Cd5ZnSTe5 (space group #25)
functional: DFT-PBEsol
V/N: 31.1 Å³ per atom

C2H8BrN (space group #12)
functional: ωB97X
computed direct band gap: 10.92 eV

orthorhombic perovskite CaZrO3, pressure: 12 GPa
functional: DFT-PBEsol
V/N: 11.9 Å³ per atom
observed: CaZrO3 (Pnma) at ambient pressure: volume = 12.87 Å³/atom (diffraction)

Ag2CdGeTe3S (space group #8), Cm atomic arrangement with 67% mixed pairs
functional: PET-OMat-S (machine-learned potential)
relative energy taking the P1 atomic ordering with 67% unlike-species pairs as zero: 4.085 meV/atom

Ta2Mo5 (space group #166)
functional: DFT-PBEsol
V/N: 15.9 Å³ per atom

PdTi (space group #221), pressure: 16 GPa
functional: PBEsol+DMFT
maximum PM-phase persistent d-shell moment: 0.326 Bohr magnetons
largest instantaneous d-shell moment m_inst: 1.679 Bohr magnetons
QP mass enhancement: 1.269

Hf6ZnAl5 (space group #65)
functional: DFT (r2SCAN)
density: 9.560 g/cm³
average nearest-neighbor distance ⟨dNN⟩: 2.938 Å
lattice parameter along the a axis: 4.240 Å
length of lattice vector b: 12.72 Å
c-axis lattice parameter: 8.184 Å
Hf-site bond distance averaged over the first neighbor shell: 3.030 Å

Ti5VAlC3 (space group #160)
functional: DFT-PBEsol
enthalpy of formation: -0.63 eV per atom

GeSb4S7 (space group #164)
functional: r2SCAN+rVV10
V/N: 23.5 Å³ per atom

UNi6Ge6 (space group P6/mmm)
functional: DFT-PBEsol
V/N: 13.6 Å³ per atom

beta-ZrSi (space group #63), ε_[100] = +1.5%, uniaxial
functional: HISS
V/N: 17.4 Å³ per atom
observed: unstrained ZrSi (Cmcm): volume = 17.49 Å³/atom (diffraction)

FeNi4Zn2Sn (space group #123)
functional: DFT (LDA)
remark: not the ground state
bulk modulus: 188 GPa

Li2BaSiO4 (space group #121)
functional: MACE-MPA-0 (machine-learned potential)
V/N: 12.8 Å³ per atom
observed: Li2BaSiO4 (P63cm): volume = 12.55 Å³/atom (298 K, diffraction)

Ti3Pt4 (space group I4/mmm)
functional: hybrid DFT (HSE06)
enthalpy of formation: -0.97 eV per atom

Na4HClBr2 (space group #10)
functional: DFT (r2SCAN)
conduction-band effective mass: 0.59 m₀

TeSO4 (space group #15)
functional: DFT (LDA)
remark: doubtful
conduction-band effective mass: 2.19 m₀

RaSrCaFeO6 (space group #216)
functional: PBEsol+U
N(E) within ~0.2 eV of EF: 0.468 states/eV per atom
spin polarisation near the Fermi level: -80.91 %
largest single-site spin moment (m_max): 2.899 Bohr magnetons

Cu6TaVTe8 (space group P-4m2)
functional: PBEsol0
computed band gap: 2.15 eV

C18H10Se2 (space group #14)
functional: r2SCAN+D3(BJ)
remark: doubtful
conduction-band effective mass: 3.61 m₀

AlB2N3 (space group #12)
functional: HSE06@PBE
computed band gap: 4.43 eV

AlBiS (space group #36), (001) in-plane biaxial strain of -2%
functional: vdW-DF
N(E) within ~0.2 eV of EF: 0.141 states/eV per atom
⟨σ∥⟩ (tension positive): -1.712 GPa

Ti6CuRhPt4 (space group #47)
functional: HISS
computed band gap: 0.00 eV

AlPTe2Se2 (space group P1)
functional: DFT-PBEsol
lowest optical-branch frequency at the BZ center (negative for an imaginary mode): 50.33 cm-1

C10H10Br2N2Pd (space group #12), (100) in-plane biaxial strain of -2%
functional: r2SCAN+rVV10
longest H bond length in the first coordination shell: 1.085 Å
relative change in the (100) interplanar spacing: 2.957 %